According to r2SCAN+rVV10, BiCdO2I in I4mm, tetragonal has a magnetization M of 0.00 μB/atom. According to r2SCAN+rVV10, PdRuAs2S2 in P2_1, monoclinic has a ρ_calc of 7.02 g/cm3 and a cohesive energy of 4.45 eV/atom. At the PBEsol level, RbNaSiO3 in Pc shows a computed electronic band gap of 3.94 eV. At the optB86b-vdW level, PbGeBr2Cl2 in Pm, monoclinic shows a computed direct band gap of 2.76 eV. At the r²SCAN level, Cu2SiS3 in Imm2, orthorhombic shows a magnetization M of 0.00 μB/atom. According to r²SCAN, barium tetrafluoroborate (Ba(BF4)2) in C2/m, monoclinic has an ion-clamped dielectric constant of 2.04. According to r2SCAN, of the electrons alone, zirconium triselenide (ZrSe3) in P2_1/m, monoclinic has a birefringence δ of 0.826 and a refraction index of 3.051. According to r2SCAN+rVV10, Li2IrTlH6 in R-3, rhombohedral has a pressure dependence of the mean index of refraction d⟨n⟩/dP of 35.44 10⁻³ per GPa, a largest stress-optical coefficient of 70.7 per TPa, a maximum M2 (longitudinal acoustic mode) of 91.63 10⁻¹⁵ s³/kg and a maximum n⁷p²/(ρv) for Brillouin scattering of 1323 10⁻⁹ m² s/kg. According to r²SCAN, Cs2CdZrSe4 in Fddd, orthorhombic has a formation energy per atom of -1.31 eV/atom. According to r²SCAN, Sc3AlH in Pm-3m has an atomic volume of 17.5 A^3/atom. At the r²SCAN level, LiSrHF2 in P4/mmm, tetragonal shows a highest zone-centre vibrational wavenumber excluding the longitudinal-optical (LO) shift of 1151 cm-1, a frequency ω of the phonon with the highest infrared intensity of 621 cm-1, a relative contribution of the strongest band to the total infrared intensity of 43 %, an IIR of the most intense line of 1443 km/mol per formula unit and a total IR intensity per unit volume of 60.97 km/mol per Å³. At the r2SCAN+rVV10 level, Na2PdBr4 in C2/m shows a ρ_calc of 4.11 g/cm3, an E_compound − E_competing phases of 35 meV per atom and a cohesive energy of 2.97 eV/atom. According to r2SCAN+rVV10, Tl2HgBr4 in P2_1, monoclinic has a magnetization M of 0.00 μB/atom. At the HSE06 level, TlBi3O4I2 in Amm2, orthorhombic shows a computed electronic band gap of 2.36 eV. Experiment gives RbInMo2O8 (P-3m1) a volume of 18.62 Å³/atom (diffraction). According to r²SCAN, rubidium indium molybdate (RbInMo2O8) in P-3, trigonal has an atomic volume of 18.5 A^3/atom. At the linear response in PBEsol level, LaThBeSi3 in Imm2, orthorhombic shows an electron-phonon coupling constant of 0.26. At the r²SCAN level, NaCa3Be2Si2S2 in R-3m, rhombohedral shows a magnetization M of 0.00 μB/atom. At the at 0 K, r2SCAN+rVV10 level, cadmium hydroxybromide (Cd(OH)Br) in P3m1, trigonal shows a largest linear electro-optic coefficient at constant strain of 6.02 pm/V, a maximum n³r (clamped) of 40.5 pm/V and a clamped n³r/ε in the optimal direction (ε parallel to the applied field) of 6.78 pm/V. At the HSE06 level, zinc tellurite (ZnTeO3) in P2_1/c, monoclinic shows a computed direct band gap of 4.94 eV. According to linear response in PBEsol, La4PtZn in Pmn2_1, orthorhombic has an electron-phonon coupling constant of 1.13. According to r²SCAN, TbAl4 in Imma, orthorhombic (remark: 4f moments left out) has a magnetization M of 0.00 μB/atom. According to r²SCAN, CsAc2CuS4 in Cmcm, orthorhombic has an atomic volume of 29.5 A^3/atom. According to r2SCAN+rVV10, YNi3B2 in P6/mmm has a computed electronic band gap of 0.00 eV. At the r2SCAN+rVV10 level, Rb2Hg3Sn2F12 in C2/m, monoclinic shows an atomic volume of 16.9 A^3/atom.